Calculated properties

compound & symmetry & system & method & cell volume per atom [Å³/atom] & experimental value \\
\hline
ordered W₀.₅Mo₀.₅Se₂ & P6̄m2, no. 187 & - & rev-vdW-DF2 & 20.6 & - \\
LaTaO₄ & P4̄m2, no. 115 & - & GGA-PBE & 12.8 & LaTaO4 (Cmc21): volume 13.70 Å³/atom (diffraction) \\
GaAl₂Sb₃ & P3m1, no. 156 & under 2 GPa & PET-OMat-S (machine-learned potential) & 29.0 & - \\
RuPtNiSi6 & P3m1 & - & DFT-LDA & 14.3 & - \\